formula	space group	case	theory	remark	result	experiment
AlAuBa2O4	P4/mmm	-	HSE06	-	optical absorption threshold at 10 per micron 3.973 eV; R(589 nm) 14.02 %; RI at 589 nm 2.197; k (589 nm) 0.000; RI at 193 nm 1.970; k (193 nm) 0.586	-
NaCuC2	P4/mmm	-1% biaxial strain in the (110) plane	r2SCAN+D4	-	lowest zone-centre optic mode frequency (negative when imaginary) 100.9 cm⁻¹	-
hcp Cd	P63/mmc	-2.25% uniaxial strain along [11-20]	PBEsol	-	lowest zone-centre optic mode frequency (negative when imaginary) 38.44 cm⁻¹; λ 0.450; electronic mean free path at room temperature 15.88 nm	unstrained Cd (hcp, P63/mmc): electron–phonon coupling constant = 0.38
Ag2MgS4Si	Pmn21	-	HSE06	-	computed Eg 2.85 eV	-
Al2Si2Ti	P-3m1	-	PBEsol	-	elastic stiffness coefficient c33 162.8 GPa; elastic stiffness coefficient c44 61.96 GPa; unscreened plasma energy averaged over polarisation directions 2.051 eV; ħω_p,ab 2.326 eV; intraband plasma energy for polarisation parallel to the c axis 1.343 eV; mean ρ0 × λ over crystal directions 47.05 10⁻¹⁶ Ω m²	-
Ge2S3Sr	P-3m1	-	PET-OMat-S (machine-learned potential)	-	Voigt–Reuss–Hill shear modulus 36.07 GPa; E_VRH 89.55 GPa; elastic stiffness coefficient c11 100.2 GPa; elastic stiffness coefficient c12 29.36 GPa; elastic stiffness coefficient c13 41.15 GPa; elastic stiffness coefficient c33 96.07 GPa	-
Ba2PbS4Sr	P2/m	-	PET-MAD-S 1.6 (machine-learned potential)	-	Voigt–Reuss–Hill shear modulus 29.71 GPa; E_VRH 74.22 GPa; polycrystalline Poisson's ratio ν (Hill average) 0.249; isotropic aggregate VP 4.292 km/s; speed of sound (shear waves, polycrystal) 2.481 km/s; Debye characteristic temperature from elastic data 263.9 K	-
Al2Ca3Te6	R3	-	HSE06	-	computed lowest direct band-gap energy E_dir 1.504 eV	-
Al4As4CdS	R3m	(10-10)-plane biaxial strain: +1%	SevenNet-l3i5 (machine-learned potential)	-	energy difference ΔE with respect to the unstrained lattice 1.633 meV/atom; average in-plane stress (σxx + σyy)/2 (tensile > 0) 1.086 GPa	-
AlF5Mn	Immm	-	CHGNet 0.3.0 (machine-learned potential)	-	V/N 12.7 Å3/atom	AlF5Mn (Cmcm): volume = 12.03 Å³/atom (diffraction)
BaIn2O6Sn	R3	-	r2SCAN+D3(BJ)	-	mean clamped-ion dielectric constant 4.315; orientationally averaged refractive index in the long-wavelength limit 2.077	-
O2SSrZr	P4mm	-	PBEsol	-	lowest zone-centre optic mode frequency (negative when imaginary) 141.7 cm⁻¹; mean clamped-ion dielectric constant 4.950; orientationally averaged refractive index in the long-wavelength limit 2.225; birefringence n∥ − n⊥ relative to the optic axis 0.140	-
InN5Sc2Y2	Immm	-	PBEsol	without LO-TO splitting	maximum zone-center phonon frequency (no LO-TO splitting) 602 cm⁻¹	-
ordered CuGa0.25Al0.75	P4/mmm	-	MACE-MPA-0 (machine-learned potential)	-	V/N 13.5 Å3/atom	-
MgPbS4Sr2	P2/m	-	DD-r2SCANH	-	computed lowest direct band-gap energy E_dir 3.562 eV	-
Ag2CdSiS4	Pmn21	-2.4% biaxial strain in the (010) plane	r2SCAN	-	V/N 21.8 Å3/atom	-
TaNbMn	Imma	on the lattice of TaVMn	LDA	-	DOS within ~0.2 eV of EF 1.149 states/eV per atom	-
WMo2Cr	P4mm	-	PBEsol	-	V/N 14.4 Å3/atom	-
AuGa2	Ibam	-	HSE03	-	computed Eg 0.00 eV	AuGa2 (CaF2 type, Fm-3m): band gap = 0 eV (a metal, no gap)
ZrCoNiZn	F-43m	-	r2SCAN	-	a 6.018 angstrom; D_calc 8.359 g/cm3; average nearest-neighbor distance ⟨dNN⟩ 2.606 angstrom	-
Au4Ba2Ga4HfZr	Imm2	-	BEEF-vdW	-	V/N 23.7 Å3/atom	-
Mg2BrI3	Pm	+3% uniaxial strain along [010]	LDA	-	V/N 31.0 Å3/atom	-
Al3CuTi2	Cmmm	-	PBEsol	-	lowest zone-centre optic mode frequency (negative when imaginary) 135.2 cm⁻¹; λ 0.196; electronic mean free path at room temperature 9.087 nm	-
Au2AsPS8	C2	-	r2SCAN+D3(BJ)	-	effective mass of electrons 0.96 m₀	-